| crystal | symmetry | system | method | remark | result | experiment |
|---|---|---|---|---|---|---|
| WNi | P4/mmm | +0.8% biaxial strain in the (001) plane | LDA | - | electronic DOS in a window of about ±0.2 eV centered on the Fermi energy 0.841 states/eV per atom; mean carrier speed at the Fermi energy 4.365 10⁵ m/s; energy relative to the unstrained structure 2.301 meV per atom; average in-plane stress (tensile positive) 4.069 GPa | - |
| PbFBr | P4/nmm | - | SevenNet-0 (machine-learned potential) | - | cell volume per atom 24 Å3/atom | volume 22.10 Å³/atom (diffraction) |
| WS2 | - | 2D sheet | HSE06 | doubtful: the step to a band edge, which was taken from another method's bands, may not hold here | CBM depth below vacuum 3.7 eV | - |
| ScPb2NbO6 | Amm2 | - | PBE | - | longest Sc–neighbour distance in the first coordination sphere 2.200 Å | - |
| Ca2ScNbO6 | Pmm2 | - | PBEsol | - | density ρ 3.982 g/cm^3; mean NN distance 2.007 Å; length of lattice vector a 3.947 Å; b lattice parameter 7.915 Å; c 4.192 Å; mean distance between the calcium site and the 12 closest atoms 2.839 Å | - |
| La2ScAlO6 | C2/m | same cell size and shape as La2LuAlO6 | r2SCAN | - | electron effective mass 1.02 m_0 | - |
| Na2Zn3Te4 | P-43m | +0.5% biaxial strain in the (111) plane | HSE06@PBE | - | computed band gap E_g 1.8 eV | - |
| MgZrO3 | I4/mcm | - | PBEsol | doubtful | harmonic mean of the directional hole effective masses 0.949 m_0 | - |
| GaAlAsSb | P3m1 | - | PBE | - | lowest ω_opt(Γ) (< 0 if imaginary) 33.72 cm-1 | - |
| HfZrCl8 | P2 | at 4 GPa | PBE+D3(BJ) | - | cell volume per atom 23 Å3/atom | - |
| ScBN2 | P3m1 | - | PBEsol | - | harmonic mean of the directional hole effective masses 1.094 m_0 | - |
| β-quartz SiO2 | - | - | PBE+D3(BJ) | - | computed direct band gap 5.831 eV | SiO2 (P42/mnm): optical gap 8.75 eV (single crystal, 290 K, optical absorption threshold) |
| Ti4GeSi3 | R3 | - | vdW-DF-C09 | - | electronic DOS in a window of about ±0.2 eV centered on the Fermi energy 0.726 states/eV per atom | - |
| WMoSeTe3 | P3m1 | (0001) plane strained biaxially by -0.8% | rev-vdW-DF2 | - | length of lattice vector a 3.450 Å; c 13.86 Å; density ρ 8.620 g/cm^3; mean NN distance 2.670 Å; shortest Te nearest-neighbour distance 2.723 Å; longest Te–neighbour distance in the first coordination sphere 2.726 Å | - |
| fluorite HfO2 | - | - | PBEsol | - | computed direct band gap 3.688 eV | HfO2 (monoclinic, P21/c): smallest direct gap 5.61 eV (powder, 300 K, diffuse reflectance) |
| SnSiO4 | Cmmm | +6.75% shear strain between [001] and [010] | rev-vdW-DF2 | - | harmonic mean of the directional hole effective masses 1.535 m_0; energy relative to the unstrained structure 10.33 meV per atom; σ_shear 4.791 GPa | - |
| PdPtSe4O10 | P-1 | - | rVV10 | - | computed band gap E_g 0.7 eV | - |
| Ge2ScGaTe5 | P3m1 | - | PET-OMat-S (machine-learned potential) | doubtful: it includes the strain energy of another functional's geometry | E_form -0.4 eV atom⁻¹ | - |
| Zn6S5Te | Cm | ε_[100] = -1%, uniaxial | PET-OMAD-S (machine-learned potential) | - | energy relative to the unstrained structure 0.548 meV per atom; uniaxial stress σ (positive in tension) -0.817 GPa | - |
| NaSnFe2F9 | C2/c | - | PBE+U | - | cell volume per atom 14 Å3/atom | - |
| wurtzite BeSe | - | - | PBE | - | harmonic mean of the directional hole effective masses 0.446 m_0 | - |
| CaMnSnO4 | Imma | - | rigid-ion Morse (force field) | - | G_Hill 31.22 GPa; VRH Young's modulus 85.94 GPa | - |
| Sc2Pd3Al3 | P-4m2 | +0.75% biaxial strain in the (001) plane | PBEsol | - | cell volume per atom 16 Å3/atom | - |
| Au3CuSn4 | P-3m1 | - | PBEsol | - | electronic DOS in a window of about ±0.2 eV centered on the Fermi energy 0.347 states/eV per atom | - |